crystal	symmetry	case	theory	result	measured
layered alpha-LiAlO2	-	-3% uniaxial strain along [0001]	GGA-PBEsol	lowest ω_opt(Γ) (< 0 if imaginary) 285.9 cm^-1; direction-averaged lattice contribution to the thermal conductivity at room temperature 26.83 W/mK; κph(300 K) perpendicular to the c axis 34.42 W/mK; lattice thermal conductivity κL along c at room temperature 11.65 W/mK; directionally averaged lattice thermal conductivity at room temperature without isotope scattering 28.18 W/mK	unstrained LiAlO2 (P41212): thermal conductivity 13.5 W/(m K) (300 K, experimental value quoted from Ortiz et al.)
Ta3MoC2	P3m1, #156	-	r²SCAN	lowest ω_opt(Γ) (< 0 if imaginary) 74.33 cm^-1	-